Q: What does PW91 give for HfTiO4 (P4/nbm) (started as P4/nbm)?
A: The volume is 11 Å³ per atom.

Q: What does PBEsol give for O9 Pb3 Ti2 Zr1 (Cmmm)?
A: The formation energy is -2.4 eV per atom.

Q: What does LAK give for monoclinic AlNbO₄ (uniaxially strained by +1.2% along [100])?
A: The energy relative to the unstrained cell is 1.080 meV/atom and the uniaxial stress, positive in tension is 2.645 GPa.

Q: What does PBEsol+D3(BJ) give for Al1 In3 N4 (Pm) (under biaxial strain of -1.5% in the (001) plane)?
A: The computed band gap is 0.5 eV.

Q: What does PBE give for Al1 Ga1 In2 O6 (R3)?
A: The volume is 11 Å³ per atom.

Task: estimate the revPBE result for Al1 As3 Ga2 (Imm2).
Answer: lowest optical phonon at the zone centre (negative if imaginary) 74.55 cm⁻¹

Q: What does MACE-MPA-0+D3(BJ) (machine-learned potential) give for Ba1 K1 Nb1 O6 Ti1 (F-43m)?
A: The volume is 13 Å³ per atom.

Task: estimate the MACE-MPA-0+D3(BJ) (machine-learned potential) result for H1 Na1 O4 Te1 (P2₁/c).
Answer: lowest optical phonon at the zone centre (negative if imaginary) 40.20 cm⁻¹

When Co1 Pd1 (phase not stated) is measured, the saturation moment per atom is 1.16 μB.
Task: estimate the PBEsol result for Co1 Pd1 (P-6m2).
Answer: magnetic moment 1.1 μB per atom

Q: What does LAK give for Ge1 O6 Pb1 Si1 Sr1 (Pmmm) ((001)-plane biaxial strain: +3%, cell clamped out of plane)?
A: The computed band gap is 0.7 eV.

Task: estimate the BLYP result for Cs1 Pt2 Te3 (R-3m).
Answer: volume 36 Å³ per atom

Task: estimate the PET-OMat-S (machine-learned potential) result for Ti3WSi8 (Amm2).
Answer: formation energy -0.4 eV per atom

Q: What does PBEsol give for MgCdSSe (R3m) (+1.2% uniaxial strain along [0001])?
A: The lattice constant a is 4.149 Å, the lattice constant c is 20.52 Å, the density is 4.036 g/cm³, the mean distance to the nearest neighbour is 2.500 Å, the shortest distance from S to its first shell of neighbours is 2.450 Å and the longest distance from S to its first shell of neighbours is 2.544 Å.

Measurements on unstrained Tl (P63/mmc) find a volume of 28.57 Å³/atom (297 K, diffraction).
Q: What does r²SCAN give for Tl (P6₃/mmc) (under biaxial strain of +0.5% in the (0001) plane) (remark: doubtful: the k-mesh, or the interpolation on it, may be too coarse)?
A: The volume is 30 Å³ per atom.

Q: What does revPBE give for Ge1 Pd1 V1 (P4/nmm)?
A: The computed band gap is 0.0 eV.

Q: What does MACE-MPA-0 (machine-learned potential) give for Al1 In1 N3 Sc1 (P3m1)?
A: The formation energy is -0.9 eV per atom.